DFT results

1. trigonal ordered W₀.₅Mo₀.₅S₁.₂₅Se₀.₇₅ (P3m1), Cl-for-S substitution (site 4 of 5), 1 in 15: LDA calculated largest eigenvalue gap in the neighborhood of the Fermi level 0.553 eV, calculated highest occupied to lowest unoccupied eigenvalue gap 0.000 eV
2. triclinic ordered Sn₀.₅Ge₀.₅S₁.₅Se₀.₅ (P1), As-for-S substitution (site 1 of 3), 1 in 18: r2SCANh calculated largest eigenvalue gap in the neighborhood of the Fermi level 1.775 eV, calculated highest occupied to lowest unoccupied eigenvalue gap 1.775 eV, M_tot per cell 1 μ_B, max. atomic spin moment ms 0.356 μ_B
3. cubic TiO₂ (Fd3̄m): B3LYP calculated largest eigenvalue gap in the neighborhood of the Fermi level 5.159 eV, calculated highest occupied to lowest unoccupied eigenvalue gap 5.159 eV [measured: TiO2 (phase not stated): band gap = 3.2 eV (bulk)]
4. monoclinic ordered Sc₀.₅In₀.₂₅Al₀.₂₅N (P2/m), Mn-for-Sc substitution (site 1 of 2), under -0.5% of biaxial strain in the (001) plane (on the ordered crystal's own axes), 1 in 8: LDA calculated largest eigenvalue gap in the neighborhood of the Fermi level 0.686 eV, calculated highest occupied to lowest unoccupied eigenvalue gap 0.000 eV
5. Ge2CO2 (I-4m2), under -0.5% of biaxial strain in the (001) plane (on the ordered crystal's own axes): PBE0@PBE calculated largest eigenvalue gap in the neighborhood of the Fermi level 3.483 eV, calculated highest occupied to lowest unoccupied eigenvalue gap 3.483 eV
6. monoclinic Na₂LiN₃O₆ (Cm), neutral N vacancy (2-fold site), 24-atom cell: HSE06@PBE (remark: doubtful) calculated largest eigenvalue gap in the neighborhood of the Fermi level 2.659 eV
7. cubic ZnTe (F4̄3m): PBE+D3 calculated largest eigenvalue gap in the neighborhood of the Fermi level 1.049 eV, calculated highest occupied to lowest unoccupied eigenvalue gap 1.049 eV [measured: band gap = 2.39 eV (2 K)]
8. tetragonal Cs₂Na₂PBr (P4mm): revPBE+D3(BJ) calculated largest eigenvalue gap in the neighborhood of the Fermi level 0.562 eV, calculated highest occupied to lowest unoccupied eigenvalue gap 0.562 eV